{"compound": "sodium hexafluorotitanate", "space_group": "P-31m", "method": "PET-MAD-S 1.6 (machine-learned potential)", "average volume per atom [Å³/atom]": 12.7, "observed": "Na2TiF6 (P-3m1): volume 13.93 Å³/atom (diffraction)"}
{"compound": "NiAs-type aluminum arsenide", "space_group": "P6_3/mmc", "method": "AM05", "average volume per atom [Å³/atom]": 18.0, "observed": "AlAs (F-43m): volume 22.67 Å³/atom (diffraction)"}